{"compound": "Sb", "space_group": "P4/mmm", "method": "PBEsol", "density of states within about 0.4 eV of the Fermi level [states/eV per atom]": 0.508, "highest zone-centre vibration of the computed cell [cm⁻¹]": 90.30}
{"compound": "Au3Ag3Sn2", "space_group": "P4mm", "system": "at 10 GPa", "method": "PBE", "density of states within about 0.2 eV of the Fermi level [states/eV per atom]": 0.278}
{"compound": "PbSnSeTe", "space_group": "R3m, #160", "method": "PBEsol", "lowest optical phonon at the zone centre (negative if imaginary) [cm⁻¹]": 41.45}
{"compound": "Sn2TiTaO6", "space_group": "Pmm2, #25", "method": "r2SCAN", "volume [Å³ per atom]": 13}
{"compound": "NbP", "space_group": "I41md", "method": "PBEsol", "remark": "without LO-TO splitting", "top optical phonon [cm⁻¹]": 390, "observed": "highest zone-centre phonon 391 cm⁻¹ (single crystal, Raman at room temperature)"}
{"compound": "SbGaPAs", "space_group": "R3m, #160", "method": "PBE", "volume [Å³ per atom]": 28}
{"compound": "Mg2PCl", "space_group": "P-6m2", "method": "r2SCAN", "remark": "doubtful", "hole mass (harmonic mean over directions) [m_e]": 0.709}
{"compound": "AgLaO2", "space_group": "I41/amd, #141", "system": "fixed AgNdO2 cell", "method": "HSE03", "calculated smallest direct gap [eV]": 2.606}